rock-salt SrS (space group Fm-3m), at 4 GPa / r2SCAN meta-GGA / volume per atom 25.9 Å³ per atom; vs expt.: SrS (Fm-3m) at ambient pressure: volume 27.14 Å³/atom (diffraction)
half-Heusler NiTiGe (space group F-43m, #216), at p = 6 GPa / r2SCAN meta-GGA / volume per atom 14.3 Å³ per atom
cubic antiperovskite Ca3NSb / DFT (PBEsol) / volume per atom 22.2 Å³ per atom; vs expt.: volume 22.87 Å³/atom (diffraction)
anti-CdI2-type Ta2C, at p = 6 GPa / PET-OMAD-S (machine-learned potential) / volume per atom 13.3 Å³ per atom; vs expt.: Ta2C (P-3m1) at ambient pressure: volume 13.77 Å³/atom (293 K, diffraction)
PtS (space group P4_2/mmc, #131), ε_biax = -1.5% in the (001) plane / r2SCAN meta-GGA / volume per atom 18.3 Å³ per atom; vs expt.: unstrained PtS (P42/mmc): volume 18.36 Å³/atom (diffraction)
tetragonal SiS2 (space group I-42d) / PET-OMAD-S (machine-learned potential) / volume per atom 21.8 Å³ per atom; vs expt.: volume 21.34 Å³/atom (diffraction)
BAl2P2As (space group I-4m2, #119) / DFT-LDA / volume per atom 17.5 Å³ per atom
alpha-Ti (space group P63/mmc) / r2SCAN meta-GGA / volume per atom 17.3 Å³ per atom; vs expt.: volume 17.66 Å³/atom (diffraction)
HfTaVC2 (space group R3m) / DFT (PBEsol) / volume per atom 12.2 Å³ per atom
hexagonal diamond Si (space group P63/mmc), +2.4% uniaxial strain along [11-20] / DFT (PBEsol) / volume per atom 20.3 Å³ per atom; vs expt.: unstrained Si (Fd-3m): volume 20.02 Å³/atom (diffraction)
rock-salt CdTe (space group Fm-3m) / DFT (PBEsol) / volume per atom 27.0 Å³ per atom; vs expt.: CdTe (F-43m): volume 34.01 Å³/atom (diffraction)
fluorite-type VH2, ε_biax = -1.5% in the (001) plane / DFT (PBEsol) / volume per atom 5.9 Å³ per atom; vs expt.: unstrained VH2 (Fm-3m): volume 6.49 Å³/atom (diffraction)
CsCl-type AlCo, ε_biax = +1.6% in the (001) plane / PET-OMat-S (machine-learned potential) / volume per atom 11.8 Å³ per atom
tetragonal TiPbO3 (space group P4mm, #99), ε_biax = -3% in the (001) plane / LAK / volume per atom 13.9 Å³ per atom; vs expt.: unstrained TiPbO3 (P4mm): volume 12.67 Å³/atom (158 K, diffraction)
SiPt (space group Pmma) / DFT (PBE) / volume per atom 14.9 Å³ per atom; vs expt.: SiPt (Pnma): volume 14.95 Å³/atom (diffraction)
IrAg3 (space group Pm-3m, #221) / DFT (PBEsol) / volume per atom 15.8 Å³ per atom
Cu / RPBE / volume per atom 12.4 Å³ per atom; vs expt.: volume 11.81 Å³/atom (diffraction)
Al3P2Sb (space group I-4m2, #119), ε_biax = -0.8% in the (001) plane / PBE+D3 / volume per atom 23.2 Å³ per atom
B2 AlRu (space group Pm-3m, #221), [110] axis strained uniaxially by +0.8% / SevenNet-l3i5 (machine-learned potential) / volume per atom 13.6 Å³ per atom; vs expt.: unstrained AlRu (Pm-3m): volume 13.39 Å³/atom (diffraction)
hcp Ru (space group P63/mmc), at 3 GPa / GFN1-xTB (tight binding) / volume per atom 13.9 Å³ per atom; vs expt.: Ru (P63/mmc) at ambient pressure: volume 13.55 Å³/atom (diffraction)
zinc-blende ZnO, at p = 4 GPa / Tersoff (force field) / volume per atom 11.5 Å³ per atom; vs expt.: ZnO (P63mc) at ambient pressure: volume 11.90 Å³/atom (293 K, diffraction)
NbZrCN (space group P3m1, #156) / DFT (PBEsol) / volume per atom 11.4 Å³ per atom
ordered AlP0.75As0.25 (space group R3m, #160) / GFN1-xTB (tight binding) / volume per atom 21.5 Å³ per atom
Al3CuAg (space group P3m1, #156) / PW91 / volume per atom 16.8 Å³ per atom